a learned potential, on a structure that the potential relaxed and DFT didn't gives Lu3Zr2Pt3 [P6_3/mcm, No. 193] a volume after relaxation with a machine-learning interatomic potential instead of DFT of 20.68 A^3/atom, an E_f (MLIP energy and geometry, not DFT-relaxed) of -0.994 eV/atom and an energy relative to competing phases from a machine-learning potential, on a geometry optimized with the potential but not with DFT of 27 meV atom⁻¹.
DFT-r2SCAN gives CoNi3Si6P2 [R-3m, No. 166] a calculated energy gap of 0.00 eV.
r2SCAN+rVV10 gives In2Cr3Cl8 [P-3m1, No. 164] a crystallographic density D_x of 3.28 g/cm3 and a cohesive energy of 3.32 eV/atom.
DFT-r2SCAN predicts that HfZrN [P3m1] has a modulus of rigidity of 83 GPa and an elastic modulus of 213 GPa.
r2SCAN+rVV10 gives Rb4MgO3 [P2_1/c, No. 14] a mean atomic volume of 21.8 A^3/atom.
r2SCAN+U gives 4H-SrMnO3 a mean atomic volume of 11.7 A^3/atom. In the lab, it shows a volume of 11.64 Å³/atom (diffraction).
r2SCAN+rVV10 predicts that LaSb3S6 [P2_1/m, No. 11] has a crystallographic density D_x of 4.52 g/cm3, a formation energy ΔE_cp relative to the most competing phases of 4 meV atom⁻¹ and a cohesive energy of 3.98 eV/atom.
DFT-r2SCAN gives Ba6Mg20In3 [Imm2] a B_0 of 29 GPa.
DFT-r2SCAN gives the (11-2) surface plane of Fe3Al4 [C2/m, No. 12] a vacuum work function of 4.20 eV.
r2SCAN+rVV10 gives the (010) surface plane of Ba2Y3Te6 [C2/m, No. 12] a vacuum work function of 3.45 eV.
r2SCAN+rVV10 predicts that Gd2YO3ClF2 [P-3m1, No. 164] has a mean atomic volume of 15.6 A^3/atom.
DFT-HSE06 gives Sn12Ge2IrTaO32 [Fmmm, No. 69] a crystallographic density D_x of 7.32 g/cm3.
DFT-r2SCAN predicts that the (011) surface plane of Ag15CuCd8Ge8Se32 [P1, No. 1] has a surface formation energy of 0.33 J m⁻².
the study of a defect (r2SCAN, against HSE06's band edges) predicts that a P_S center in LiAgAlBS4 [I-4, No. 82] has a mid-gap defect formation energy in the most favourable chemical-potential limit of 1.93 eV.
r2SCAN+U predicts that CaCu2O3 [Pmmn, No. 59] has a magnetization M of 0.00 Bohr magnetons per atom.
HSE06+D3 predicts that LiCd5InS7 [Pm, No. 6] has a magnetization M of 0.00 Bohr magnetons per atom.
r2SCAN+rVV10 predicts that MnVW4Se12 [P-6, No. 174] has a formation enthalpy of -0.62 eV/atom.
DFT-HSE06 predicts that PbTi3O7 [P2_1/m, No. 11] has a mean atomic volume of 12.1 A^3/atom.
DFT-r2SCAN predicts that the (010) surface plane of Si2ON2 [Ima2, No. 46] has an ionization potential of 6.73 eV.
DFT-r2SCAN gives LuIn3O6 [R3] a crystallographic density D_x of 7.87 g/cm3, a formation energy ΔE_cp relative to the most competing phases of 39 meV atom⁻¹ and a cohesive energy of 5.17 eV/atom.
the study of a defect in HSE06 (on r2SCAN's structures) gives a V_Se center in RbK3Cu12Se8 [R-3m, No. 166] an energy distance from the anion vacancy's deepest charge transition level to the closer band edge with the HSE06 hybrid functional of 0.12 eV and a depth of the defect donor level from the conduction band edge (HSE06 hybrid functional) of 1.91 eV.
DFT-r2SCAN gives the (10-15) surface of TiTa4N5 [P-62m] a surface formation energy of 2.60 J m⁻².
r2SCAN+U predicts that LiCuO2 [Cmcm, No. 63] has a mean atomic volume of 9.4 A^3/atom.
DFT-r2SCAN predicts that ZrPtBe [Pnma, No. 62] has a magnetization M of 0.00 Bohr magnetons per atom.
DFT-r2SCAN predicts that Ta5Al3C [P6_3/mcm, No. 193] has an elongation of the crystal's equilibrium form of 1.06, a flatness of the minimum-surface-energy crystal shape of 1, a percentage of total facet area from the dominant form in the equilibrium morphology of 30 %, an average surface energy γ_avg of the Wulff particle of 2.53 J m⁻², a formation energy ΔE_f for a 5 nm crystallite of -0.112 eV/atom and an equilibrium crystal shape (ECS) sphericity Ψ of 0.97.
DFT-HSE06 gives BeGaB3O7 [P2_1/m, No. 11] a magnetization M of 0.00 Bohr magnetons per atom.
DFT-HSE06 predicts that Li2CdSiSe4 [Pnma, No. 62] has a calculated direct band gap of 2.86 eV and a calculated E_g^SOC of 2.84 eV.
DFT-r2SCAN predicts that the (021) surface plane of Ti3Pt2CuInSn2 [Imm2, No. 44] (remark: may be polar) has a surface formation energy of 1.80 J m⁻².
DFT-r2SCAN gives La2RhTaO7 [Imma, No. 74] a modulus of rigidity of 89 GPa and an elastic modulus of 230 GPa.
r2SCAN+D4 gives (H3O)UO2(HSeO3)(SeO4) [P2_1/c, No. 14] a formation enthalpy of -1.44 eV/atom.
DFT-HSE06 gives Sr3As8Te3 [C2/m, No. 12] a calculated energy gap of 0.00 eV.
DFT-r2SCAN gives the (0001) surface plane of Ti3P4 [R-3m, No. 166] a vacuum work function of 5.78 eV.